DFT results

compound  symmetry  case  experiment  theory  remark  result
Pb4SnSe2Te3  Imm2  (010) surface, 9.5 Å film  -  hybrid DFT (HSE06)  -  surface energy 0.18 J m-2
FeAlGe  P4/nmm, tetragonal  -  -  HISS  -  average DOS within approximately ±0.4 eV of the Fermi level 0.330 states/eV per atom
CaHfV2O8  I-4m2, tetragonal  (100) surface plane, d_slab = 10.5 Å  -  DFT (PBEsol)  -  E_vac − E_CBM 4.94 eV
YNb3Fe8  P3m1, trigonal  neutral Fe vacancy (V_Fe) (next to 6 Fe, 3 Nb and 3 Y), 36 atoms/cell  -  DFT (PBEsol)  -  average DOS within approximately ±0.4 eV of the Fermi level 1.215 states/eV per atom; degree of spin polarisation around E_F -6.18 %; cell spin magnetic moment 20.6 μB; maximum local spin moment 1.407 μB
CdSb2  P-3m1  -  -  DFT (r2SCAN)  -  unit cell dimension a 4.199 angstrom; lattice parameter c 5.549 angstrom
ScZrInGa  P4mm  -  -  TASK  -  average DOS within approximately ±0.2 eV of the Fermi level 0.791 states/eV per atom
HfZrRuSi2  C2/m, monoclinic  -  -  MACE-MPA-0 (machine-learned potential)  -  E_form -0.92 eV/atom
BaPdAgZn  R3m, rhombohedral  -  -  DFT (PBEsol)  -  volume per atom 23.9 Å^3/atom
AgAl7  Fm-3m, cubic  Sn atom occupying an Al lattice site (Sn_Al) (next to 2 Ag and 10 Al), substituted fraction x = 1/28  -  DFT (LDA)  doubtful: it includes the strain energy of another functional's geometry  substitution energy 0.64 eV
FeBi2SnO6  P21/c  -  -  hybrid DFT (HSE06)  -  E_form -1.33 eV/atom
InP  P42/mnm, tetragonal  (100) surface plane, d_slab = 14.3 Å  InP (F-43m): surface energy 0.86 J/m² ((110) face, fracture surface energy)  DFT (LDA)  doubtful: it includes the strain energy of another functional's geometry  surface energy 0.55 J m-2
YBiV2O8  I-4m2  (100) surface, 3.6 Å film  -  hybrid DFT (HSE06)  -  average nearest-neighbor distance ⟨d_NN⟩ 1.787 angstrom; geometric slab thickness excluding atomic radii 2.595 angstrom; closest atom–atom distance 1.673 angstrom
chalcopyrite MgSiP2  -  -  band gap 2.34 eV (chalcopyrite, UV-vis-NIR transmittance)  hybrid DFT (HSE06)  -  computed electronic band gap 2.01 eV
PtAg8  I4/mmm, tetragonal  Li atom occupying an Ag lattice site (Li_Ag) (next to 10 Ag and 2 Pt), substituted fraction x = 1/24  -  DFT (r2SCAN)  -  substitution energy -0.64 eV
HfNbCSn  P-3m1, trigonal  (11-20) surface plane, d_slab = 4.9 Å  -  DFT (PBEsol)  -  surface energy 2.29 J m-2
Y2Sc4AlN7  R-3m, rhombohedral  neutral N vacancy (V_N) (site 2 of 4), 42-site supercell, all Δμ = 0 relative to the elemental phases  -  DFT (PBEsol)  -  ΔE_f 3.27 eV